formula, symmetry, case, experiment, theory, remark, result
Mn3Ir, P63/mmc, +0.8% biaxial strain in the (10-10) plane, "unstrained Mn3Ir (L12 (AuCu3 type), Pm-3m): density 11070 kg/m³", PBE, -, lattice constant c 4.074 Å; calculated density 12.56 g cm⁻³; average nearest-neighbor distance 2.462 Å; shortest bond length from Mn to its first coordination sphere 2.424 Å; first-shell Mn bond distance (max.) 2.771 Å; (10-10) out-of-plane strain -0.604 %
BiIn3O6, R3, +2% biaxial strain in the (11-20) plane, -, PBEsol, -, lattice constant c 15.03 Å; calculated density 7.780 g cm⁻³; average nearest-neighbor distance 2.166 Å; shortest bond length from O to its first coordination sphere 2.122 Å; first-shell O bond distance (max.) 2.465 Å; (11-20) out-of-plane strain -1.994 %
γ-TiAl, P4/mmm, -1.2% biaxial strain in the (100) plane, "TiAl (tetragonal P4/mmm): a = 2.826, c = 4.074 Å (phase in multiphase Dy-doped Ti-Al alloy, XRD Rietveld refinement); unstrained TiAl (γ, tetragonal, P4/mmm): density 3.84 g/cm³", PBEsol, -, lattice constant c 3.992 Å; calculated density 4.001 g cm⁻³; average nearest-neighbor distance 2.760 Å; shortest bond length from Ti to its first coordination sphere 2.760 Å; first-shell Ti bond distance (max.) 2.819 Å; (100) out-of-plane strain 0.925 %
K3NbO8, I-42m, +1.2% biaxial strain in the (100) plane, "unstrained K3NbO8 (K3CrO8 type, I-42m): a = 6.79, c = 7.88 Å", r2SCAN, -, lattice constant c 7.839 Å; calculated density 3.067 g cm⁻³; average nearest-neighbor distance 1.843 Å; shortest bond length from Nb to its first coordination sphere 2.007 Å; first-shell Nb bond distance (max.) 2.060 Å; (100) out-of-plane strain -0.597 %
MgZnO2, P-6m2, -1.5% biaxial strain in the (10-10) plane, -, PBEsol, -, lattice constant c 4.212 Å; calculated density 4.569 g cm⁻³; average nearest-neighbor distance 2.010 Å; shortest bond length from O to its first coordination sphere 2.010 Å; first-shell O bond distance (max.) 2.106 Å; (10-10) out-of-plane strain 1.838 %
Ag2ZnSnS4, I-42m, under biaxial strain of +0.8% in the (100) plane, "unstrained Ag2ZnSnS4 (pirquitasite, I-4): density 4.822 g/cm³ (calculated from X-ray cell, X-ray diffraction); unstrained Ag2ZnSnS4 (pirquitasite, stannite type, I-42m): a = 5.786, c = 10.829 Å", PBEsol, -, lattice constant c 11.98 Å; calculated density 4.910 g cm⁻³; average nearest-neighbor distance 2.395 Å; shortest bond length from Zn to its first coordination sphere 2.345 Å; first-shell Zn bond distance (max.) 2.345 Å; (100) out-of-plane strain -1.232 %
Ti2NbRu4Al, R-3m, under biaxial strain of -0.8% in the (11-20) plane, -, PBE, -, lattice constant c 21.27 Å; calculated density 8.825 g cm⁻³; average nearest-neighbor distance 2.616 Å; shortest bond length from Nb to its first coordination sphere 2.635 Å; first-shell Nb bond distance (max.) 2.674 Å; (11-20) out-of-plane strain 0.668 %
Ge3Si3N8, R3, -1.2% biaxial strain in the (10-10) plane, -, PBE, -, lattice constant c 5.726 Å; calculated density 4.688 g cm⁻³; average nearest-neighbor distance 1.766 Å; shortest bond length from Ge to its first coordination sphere 1.815 Å; first-shell Ge bond distance (max.) 1.865 Å; (10-10) out-of-plane strain 0.810 %
Sn2Si3Ge5, R3m, -1.5% uniaxial strain along [1-100], -, PBE, -, lattice constant c 50.94 Å; calculated density 4.577 g cm⁻³; average nearest-neighbor distance 2.472 Å; shortest bond length from Ge to its first coordination sphere 2.436 Å; first-shell Ge bond distance (max.) 2.594 Å; average strain perpendicular to the loading direction 0.345 %
RuCo3Si4, R3, [1-100] axis strained uniaxially by -4.5%, -, PBEsol, -, lattice constant c 7.908 Å; calculated density 7.343 g cm⁻³; average nearest-neighbor distance 2.287 Å; shortest bond length from Ru to its first coordination sphere 2.316 Å; first-shell Ru bond distance (max.) 2.835 Å; average strain perpendicular to the loading direction 1.395 %
NiCuAl, I4mm, under biaxial strain of -1% in the (100) plane, -, PBEsol, -, lattice constant c 8.192 Å; calculated density 7.066 g cm⁻³; average nearest-neighbor distance 2.456 Å; shortest bond length from Cu to its first coordination sphere 2.495 Å; first-shell Cu bond distance (max.) 2.973 Å
La2PtTiO6, P4/mmm, at 6 GPa, -, PBEsol, doubtful, lattice constant c 7.571 Å
LaThRu6B4, P6/mmm, under biaxial strain of -2% in the (10-10) plane, -, r2SCAN, -, lattice constant c 5.987 Å; calculated density 10.69 g cm⁻³; average nearest-neighbor distance 2.321 Å; shortest bond length from Ru to its first coordination sphere 2.184 Å; first-shell Ru bond distance (max.) 2.198 Å; (10-10) out-of-plane strain 1.729 %
W2MoReSe8, P3m1, under biaxial strain of -2.25% in the (10-10) plane, -, PBE+D3(BJ), -, lattice constant c 24.81 Å; calculated density 9.413 g cm⁻³; average nearest-neighbor distance 2.515 Å; shortest bond length from Re to its first coordination sphere 2.512 Å; first-shell Re bond distance (max.) 2.531 Å; (10-10) out-of-plane strain 0.650 %
Bi4SeTe5, Cm, at 4 GPa, -, r2SCAN+D3(BJ), doubtful: two programs disagree under rev-vdW-DF2, lattice constant c 9.461 Å
SrPdO2, P4/mmm, under biaxial strain of +1% in the (100) plane, -, PBEsol, -, lattice constant c 3.424 Å; calculated density 6.680 g cm⁻³; average nearest-neighbor distance 2.175 Å; shortest bond length from O to its first coordination sphere 2.009 Å; first-shell O bond distance (max.) 2.042 Å; (100) out-of-plane strain -0.630 %
δ-TiCu, P4/mmm, +3.6% uniaxial strain along [100], "unstrained TiCu (amorphous): density 6.25 g/cm³; unstrained TiCu (P4/mmm): a = 3.14, c = 2.856 Å (diffraction)", PBEsol, -, lattice constant c 3.794 Å; calculated density 6.748 g cm⁻³; average nearest-neighbor distance 2.595 Å; shortest bond length from Ti to its first coordination sphere 2.595 Å; first-shell Ti bond distance (max.) 2.785 Å; average strain perpendicular to the loading direction -1.632 %
A7 Sb, -, [0001] axis strained uniaxially by +1.2%, "unstrained Sb (rhombohedral, R-3m): a = 4.31, c = 11.25 Å", PBE, doubtful, lattice constant c 11.59 Å
Sn2GeSeTe2, P-3m1, under biaxial strain of -1.5% in the (10-10) plane, -, PBE, -, lattice constant c 10.49 Å; calculated density 6.256 g cm⁻³; average nearest-neighbor distance 3.002 Å; shortest bond length from Sn to its first coordination sphere 3.007 Å; first-shell Sn bond distance (max.) 3.157 Å; (10-10) out-of-plane strain 1.146 %
Lu2Ge2O5, P-3m1, -, -, PBE, doubtful, lattice constant c 13.67 Å
CuAu-ordered InGaSb2, P-4m2, +1.2% uniaxial strain along [100], -, PBEsol, -, lattice constant c 6.289 Å; calculated density 5.602 g cm⁻³; average nearest-neighbor distance 2.710 Å; shortest bond length from Sb to its first coordination sphere 2.677 Å; first-shell Sb bond distance (max.) 2.807 Å; average strain perpendicular to the loading direction -0.330 %
paratellurite (TeO2), -, under biaxial strain of +3% in the (100) plane, "unstrained TeO2 (paratellurite, tetragonal, P41212): a = 4.81, c = 7.613 Å; unstrained TeO2 (tetragonal, P41212): density 5.99 g/cm³ (298 K, X-ray density)", PBEsol, -, lattice constant c 7.671 Å; calculated density 5.963 g cm⁻³; average nearest-neighbor distance 1.913 Å; shortest bond length from O to its first coordination sphere 1.912 Å; first-shell O bond distance (max.) 2.131 Å; (100) out-of-plane strain -3.205 %
K3ZnH5, I4/mcm, +1.5% biaxial strain in the (100) plane, "unstrained K3ZnH5 (I4/mcm): a = 7.582, c = 11.167 Å (diffraction)", PBEsol, -, lattice constant c 11.16 Å; calculated density 2.061 g cm⁻³; average nearest-neighbor distance 2.124 Å; shortest bond length from Zn to its first coordination sphere 1.647 Å; first-shell Zn bond distance (max.) 1.647 Å; (100) out-of-plane strain -1.055 %
Ge2SiC, P-4m2, under biaxial strain of -2% in the (100) plane, -, r2SCAN, -, lattice constant c 5.045 Å; calculated density 4.832 g cm⁻³; average nearest-neighbor distance 2.123 Å; shortest bond length from Ge to its first coordination sphere 2.055 Å; first-shell Ge bond distance (max.) 2.304 Å; (100) out-of-plane strain 1.108 %